## Hf₂VPt (No. 123)
PET-OMAD-S (machine-learned potential) results
K0: 154 GPa

## C₂₄H₁₂B₂N₄S₄ (No. 2), under 0.5 GPa pressure
r²SCAN+D3(BJ) results
computed bandgap: 0.70 eV

## Mn₂Fe₃Ni₃ (No. 166)
DFT (r2SCAN) results
remark: doubtful
ΔHf: 0.03 eV per atom

## Ca₃SiO (No. 74), +1% strain applied along the [100] axis
DFT (LDA) results
mean atomic volume: 19.7 Å^3/atom
measured: unstrained Ca3SiO (Pnma): volume 20.98 Å³/atom (diffraction)

## B₃AlNP₃ (No. 38)
DFT (PBEsol) results
ΔHf: -0.46 eV per atom

## AgBSi4N4 (P-43m)
DFT (PBEsol) results
density: 1.711 g/cm³
mean nearest-neighbour distance: 1.666 angstrom
unit-cell parameter a: 6.532 angstrom
mean first-shell distance ⟨R⟩ for the Si site: 1.572 angstrom

## triclinic Ag₂Mo₂O₇, (100) in-plane biaxial strain of +2%, no out-of-plane cell relaxation
DFT (r2SCAN) results
remark: doubtful
harmonic mean of the directional hole effective masses: 2.216 m_e

## CrWN₂ (No. 25), (001) in-plane biaxial strain of +1.6%, no out-of-plane cell relaxation
r²SCAN+rVV10 results
mean density of states in a window of roughly ±0.2 eV centred on EF: 0.679 states/eV per atom
average vF: 3.138 10⁵ m/s

## FeTaNbO₆ (No. 8), parallel spins
hybrid DFT (HSE06) results
total magnetic moment per atom: 0.44 μB per atom

## FeCoNi₆ (No. 123)
hybrid DFT (HSE06) results
total magnetic moment per atom: 1.25 μB per atom

## NbAu₆Ag (No. 12)
DFT (r2SCAN) results
ΔHf: -0.05 eV per atom

## Mn2CoGa (P4/mmm)
DFT (PBEsol) results
remark: doubtful
mean density of states in a window of roughly ±0.2 eV centred on EF: 0.655 states/eV per atom
magnetocrystalline anisotropy energy E_MCA (positive favors an easy axis): 0.051 meV per atom
MAE density (easy axis if positive): 0.669 MJ/m³

## VCu₃ (No. 225)
DFT (PBEsol) results
K0: 183 GPa

## MgSnP₂O₈ (No. 12), biaxially strained by +1% in the (010) plane
DFT (r2SCAN) results
electron band mass: 0.57 m_e

## KMgIrCl6 (P312)
DD-r²SCANH results
computed bandgap: 5.56 eV

## HfTiRhCu₃ (No. 99)
SevenNet-l3i5 (machine-learned potential) results
Hill-averaged shear modulus GH: 39.43 GPa
modulus of elasticity (Hill average): 108.0 GPa
elastic stiffness coefficient c11: 148.8 GPa
elastic stiffness coefficient c12: 132.3 GPa
elastic stiffness coefficient c13: 113.3 GPa
elastic stiffness coefficient c33: 244.3 GPa

## C₆Cl₆ (No. 14)
r²SCAN+D3(BJ) results
remark: doubtful
harmonic mean of the directional hole effective masses: 1.869 m_e

## MgAg₂C₂O₆ (No. 147)
r²SCAN+rVV10 results
ΔHf: -1.45 eV per atom

## Sr₂NiAuAl₄ (No. 38)
DFT (LDA) results
remark: doubtful: it includes the strain energy of another functional's geometry
ΔHf: -0.51 eV per atom

## WRuCu (No. 107)
SG4 results
mean atomic volume: 13.6 Å^3/atom

## Li₂CdSTe (No. 156), biaxially strained by +3% in the (0001) plane
hybrid DFT (HSE06) results
ε⊥ (normal to the (0001) plane): -2.118 %

## FeCo9Pd2 (P3m1)
DFT (PBEsol) results
elastic stiffness coefficient c13: 131.2 GPa
elastic stiffness coefficient c33: 408.1 GPa
elastic stiffness coefficient c44: 57.36 GPa
largest local magnetic moment (spin contribution): 2.641 μB
Poisson's ratio νH in the Hill approximation: 0.338
longitudinal acoustic velocity (polycrystalline average): 5.886 km s⁻¹

## Pb₄Ge₃Sn (No. 35), biaxially strained by +1% in the (100) plane
DFT (r2SCAN) results
mean atomic volume: 33.8 Å^3/atom

## NaNbO3 (Pm-3m), at 2 GPa
WC results
min. optical phonon freq. at Γ (imag. as negative): -159.5 1/cm

## Fe₆GaGe (No. 187), biaxially strained by -3% in the (0001) plane
DFT (r2SCAN) results
remark: doubtful: two programs disagree under PBEsol
extinction coefficient κ (λ = 589 nm): 3.693
extinction coefficient κ (λ = 193 nm): 1.758

## CuAg₆Sb₂ (No. 189)
DFT (LDA) results
remark: doubtful
mean density of states in a window of roughly ±0.2 eV centred on EF: 0.338 states/eV per atom

## Cd₃Sn₂Se₂Te₃ (No. 12)
DFT (PBEsol) results
mean atomic volume: 26.7 Å^3/atom

## 6H-SiC (P63mc), +2.25% shear strain between [1-100] and [11-20]
SCAN results
harmonic mean of the directional hole effective masses: 0.660 m_e
median energy of optical transitions: 8.020 eV
measured: SiC (6H, P63mc): hole mass 1 m_e (p-type, Hall measurements)

## XeC2O4F2 (C2/m), at 0.5 GPa
v2-sregTM results
electron band mass: 2.25 m_e

## C₆H₈O₅ (No. 13), under 3 GPa pressure
HSE06+D3 results
unit-cell parameter a: 13.00 angstrom
cell parameter along the b axis: 3.355 angstrom
unit-cell edge length c: 16.43 angstrom
density: 1.899 g/cm³
mean nearest-neighbour distance: 1.088 angstrom
shortest C–neighbor distance in the first coordination shell: 1.078 angstrom
measured: C6H8O5 (P2/c): a = 13.487 Å (single crystal, 203 K, single-crystal X-ray diffraction, on the paper's own axes)

## Zn₅Hg₂Se₇ (No. 160)
PET-OMat-S (machine-learned potential) results
elastic stiffness coefficient c44: 20.07 GPa
Poisson's ratio νH in the Hill approximation: 0.309
longitudinal acoustic velocity (polycrystalline average): 3.655 km s⁻¹
shear sound speed (polycrystalline): 1.923 km s⁻¹
elastic Debye temperature θD: 217.3 K

## Hf₂W₂N₃ (No. 44), biaxially strained by -1% in the (010) plane
DFT (PBEsol) results
mean density of states in a window of roughly ±0.2 eV centred on EF: 0.464 states/eV per atom
strain energy: 5.641 meV per atom
mean in-plane stress σ∥ (positive = tensile): -7.697 GPa